First-principles data

Crystal  Symmetry  Case  lab value  Functional  Remark  Result
CsMgTlCl$_{6}$  P312  (11$\bar{2}$0) facet, 13.3 Å thick  -  DFT-HSE06  -  mean distance to the nearest neighbour 2.579 Å; distance between the film's outermost nuclei 13.16 Å; shortest distance between two atoms 2.276 Å
Mg$_{3}$Sc$_{2}$SiO$_{8}$  Cm  substitutional Cu on the Mg site (Cu$_{\mathrm{Mg}}$) (site 1 of 3), 1 out of 6  -  MS-B86bl  -  net spin moment of the cell 0.999 μB; largest spin moment on one atom 0.669 μB
CsRbBr$_{2}$F$_{2}$  I4mm  substitutional Ba on the Rb site (Ba$_{\mathrm{Rb}}$), 1 out of 5  -  DFT-PBEsol  -  net spin moment of the cell 1 μB; largest spin moment on one atom 0.415 μB
Mn$_{2}$Co$_{3}$Si  Cmmm  (010) facet, 17.9 Å thick  -  DFT-PBEsol  -  density of states within about 0.2 eV of the Fermi level 0.622 states/eV per atom; spin polarisation near the Fermi level 60.18 %; largest spin moment on one atom 3.443 μB
Mo$_{2}$SSe$_{2}$Te  Cm  -  -  rVV10  -  lowest optical phonon at the zone centre (negative if imaginary) 96.68 cm⁻¹
Ga$_{3}$SiCPN$_{2}$  Pm  -  -  DFT-r2SCAN  -  mean electron mass 0.25 m_e
Ba2YAg3Bi4  P-4m2  neutral Bi vacancy (site 1 of 3), 30-atom cell  -  DFT-HSE06  -  density of states within about 0.4 eV of the Fermi level 0.371 states/eV per atom
Ca$_{2}$Pt$_{3}$CuAs$_{4}$  P$\bar{4}$m2  -  -  DFT-HSE06  -  density of states within about 0.4 eV of the Fermi level 0.274 states/eV per atom
LiRuO3  R3c  (11-20) surface, 5.0 Å film  -  DFT-PBEsol  -  mean distance to the nearest neighbour 1.854 Å; distance between the film's outermost nuclei 4.457 Å; shortest distance between two atoms 1.749 Å
Mg$_{2}$Cd$_{4}$S$_{4}$TeSe  Cm  -  -  DFT-PBEsol  -  longitudinal speed of sound in a polycrystal 4.146 km/s; transverse speed of sound in a polycrystal 1.915 km/s; elastic Debye temperature 216.6 K
MnPt$_{5}$P  P4/mmm  -  saturation moment per atom = 0.6414 μB (layered tetragonal, single crystal, in a saturating field, 2 K, magnetisation)  HISS  -  net moment 0.72 μB/atom
CrRh$_{2}$Te$_{4}$  C2/m  (110) facet, 7.5 Å thick  -  HISS  -  largest spin moment on one atom 3.723 μB
FeCoNi$_{4}$S$_{8}$  I$\bar{4}$m2  neutral vacancy on the S sublattice (V$_{\mathrm{S}}$) (next to 1 Fe and 3 Ni), supercell size: 28 atoms  -  DFT-r2SCAN  doubtful  density of states within about 0.4 eV of the Fermi level 0.444 states/eV per atom; spin polarisation near the Fermi level -45.51 %; net spin moment of the cell 5.362 μB; largest spin moment on one atom 3.147 μB
TiZnIn$_{2}$  P4/mmm  substitutional Mn on the Ti site (Mn$_{\mathrm{Ti}}$), with 25% manganese  -  r2SCAN+SOC  -  density of states within about 0.4 eV of the Fermi level 0.401 states/eV per atom; net spin moment of the cell 4.698 μB; largest spin moment on one atom 3.922 μB; largest orbital moment on one atom, in size 0.024 μB
YNiCuSi$_{2}$  I$\bar{4}$m2  -  -  r2SCAN-L  -  computed band gap 0.00 eV
CrB-type YGe  Cmcm  (110) facet, 11.8 Å thick  -  DFT-r2SCAN  -  density of states within about 0.2 eV of the Fermi level 0.636 states/eV per atom